1. CuSr (Pnma, #62), neutral Cu-site vacancy (site 1 of 2), supercell size: 32 atoms: HISS electronic DOS in a window of about ±0.4 eV centered on the Fermi energy 0.482 states/eV per atom
2. Hg3Zn2Se5 (Cm), neutral Hg vacancy (site 1 of 3), 30-atom cell, from the pure elements: r2SCAN (remark: doubtful) defect formation enthalpy ΔHf 1.88 eV
3. AlY2Mg (P4/mmm, #123): r²SCAN+D3(BJ)+SOC electronic DOS in a window of about ±0.4 eV centered on the Fermi energy 0.652 states/eV per atom
4. PbGeTeO6 (P312, #149): SevenNet-0 (machine-learned potential) lowest zone-center optical phonon frequency (negative if imaginary) 68.27 1/cm
5. AuPd8Ca3 (R3m, #160), Cu substituting for Au, 1 out of 4: PBEsol electronic DOS in a window of about ±0.4 eV centered on the Fermi energy 0.540 states/eV per atom
6. ordered Hg0.5Zn0.5SnSb2 (Ama2, #40): MACE-MPA-0 (machine-learned potential) ΔEf 0.01 eV/atom
7. Cu5Si (P-62m, #189), neutral Cu-site vacancy (next to 9 Cu and 3 Si), silicon-rich, 36 atoms/cell: r2SCAN defect formation enthalpy ΔHf 0.79 eV
8. BiZnPd6 (P4/mmm, #123), Pb substituting for Bi, 1 out of 4: r2SCAN substitutional energy -0.02 eV
9. anti-CdCl2-type Y2C (10-11) surface, 15.2 Å slab: MS-B86bl E_vac − EF 2.69 eV [observed: Y2C (R-3m): work function = 2.9 eV (polycrystal, photoelectron spectroscopy)]
10. SnInCu3Pd4 (Cm, #8): PBEsol ΔEf -0.34 eV/atom
11. SnZn5Ca6 (Immm, #71), neutral Zn-site vacancy (site 2 of 3), supercell size: 24 atoms: HSE06 electronic DOS in a window of about ±0.4 eV centered on the Fermi energy 0.445 states/eV per atom
12. ZrSc3Ge2C2 (P3m1, #156): SG4 electronic DOS in a window of about ±0.4 eV centered on the Fermi energy 0.298 states/eV per atom
13. Zn2Ag2La (100) surface (I4/mmm, #139), 4.3 Å slab: r²SCAN+SOC calculated VBM–CBM gap 0.00 eV
14. In2Ti5Sb (I4/mmm, #139): PBEsol cell volume per atom 17.8 Å³ per atom
15. ordered CoGe0.625Si0.375 (R3, #146), Zn substituting for Co (site 4 of 4), 1 out of 16: HSE06 substitutional energy 1.47 eV
16. CoMgAs (010) surface (Pnma, #62), 7.9 Å slab: LDA E_vac − EF 4.47 eV
17. AlB2-type YB2 (P6/mmm, #191), Ca substituting for Y, 1 out of 8: MACE-MPA-0 (machine-learned potential) substitutional energy 1.41 eV
18. NbPtCu3Ni (R3m): r2SCAN enthalpy of mixing ΔH_mix from the F-43m end members NbPtCu4 and NbPtNi4 -6.223 meV atom⁻¹
19. AuYO2 (P6_3/mmc, #194): BLYP calculated largest energy gap near the Fermi level 2.822 eV, calculated HOMO-LUMO gap 2.822 eV
20. MgTaNi2 (P4/mmm), Zr substituting for Ta, 1 in 8: r2SCAN a-axis length 3.091 Å, cell parameter along the c axis 6.253 Å, ⟨dNN⟩ (dopant site, 8-fold coordination) 2.630 Å, lattice volume change on a per-atom basis 0.899 %
21. Nb2FeO6 (001) surface (C2/m, #12), 17.9 Å slab: LDA+U valence band maximum below the vacuum level 4.63 eV
22. NiIrCr, (010) slab, around 8 Å in thickness, indices relative to the ordered structure's axes, outermost Cr exchanged for W: MS1 electronic DOS in a window of about ±0.2 eV centered on the Fermi energy 0.746 states/eV per atom
23. MnUO4 (Imma, #74), neutral antisite Mn on the U sublattice, supercell size: 24 atoms: TASK total magnetization of the cell 21 Bohr magnetons, largest single-site spin moment (m_max) 4.066 Bohr magnetons
24. Pd7Pt2 (P-31m, #162): r2SCAN a-axis length 4.788 Å, cell parameter along the c axis 6.788 Å